Computed values

Within HSE06 hybrid DFT, SrAgCuSi2 in I-4m2 is found to have an enthalpy of formation of -0.3 eV/atom.

BaPtSnGe2 in I4mm was studied in MACE-MPA-0 (machine-learned potential), where its atomic volume equals 24 Å³/atom.

Within DFT (PBEsol), Ti2V3Pd in R-3m (lattice parameters set to Ti2V3Ni values) is found to have a DOS near E_F (about ±0.2 eV) of 0.843 states/eV per atom.

Within PET-OMat-S (machine-learned potential), AuCu2Zn in P4/mmm is found to have a C44 of 56.35 GPa, a polycrystalline Poisson's ratio ν (Hill average) of 0.368, a longitudinal acoustic velocity (polycrystalline average) of 3.901 km/s, a transverse sound velocity v_t of the polycrystalline aggregate of 1.782 km/s and a Debye temperature from elastic constants of 248.3 K.

PdSeO4 in C2/c (+2.4% [100] uniaxial strain) was studied in DFT (PBEsol) (remark: without LO-TO splitting), where its top zone-centre optical mode equals 801 1/cm.

ZrSn3Se8 in P2/m was studied in r²SCAN+rVV10, where its enthalpy of formation equals -0.7 eV/atom.

Within HSE06 hybrid DFT, K2Pd3Se4 in Fmmm is found to have an atomic volume of 27 Å³/atom.

SnBr2I2 in C2/c (at 1.5 gigapascals) was studied in r²SCAN+D3(BJ) (remark: without LO-TO splitting), where its top zone-centre optical mode equals 265 1/cm.

Within DFT-LDA, RuRhAl2 in P4/mmm (remark: without LO-TO splitting) is found to have a top zone-centre optical mode of 359 1/cm.

TiSiC2 in R3m (+1% [0001] uniaxial strain) was studied in r2SCAN meta-GGA, where its atomic volume equals 12 Å³/atom.

Within rigid-ion Morse (force field), BaMg2O3 in Immm (at 8 gigapascals) is found to have an atomic volume of 13 Å³/atom.

Within PET-OMat-S (machine-learned potential), Zr3MnO in Pm-3m is found to have a longitudinal acoustic velocity (polycrystalline average) of 5.546 km/s, a transverse sound velocity v_t of the polycrystalline aggregate of 2.863 km/s and a Debye temperature from elastic constants of 363.4 K.

BaMg2H6 in P4/mmm was studied in AM05+SOC, where its atomic volume equals 14 Å³/atom.

Within PBEsol+D3(BJ), SO2 in Aea2 is found to have an enthalpy of formation of -1.1 eV/atom.

orthorhombic WSnO4 ((001)-plane biaxial strain: +0.5%) was studied in r2SCAN meta-GGA (remark: without LO-TO splitting), where its top zone-centre optical mode equals 973 1/cm. In the lab, unstrained WSnO4 (Pnna) shows a highest zone-centre phonon of 778 cm⁻¹ (powder, micro-Raman spectroscopy).

ordered Sc0.5Ga0.5N in R-3m (+0.8% [11-20] uniaxial strain) was studied in HSE06 hybrid DFT, where its calculated minimum direct band gap equals 4.112 eV.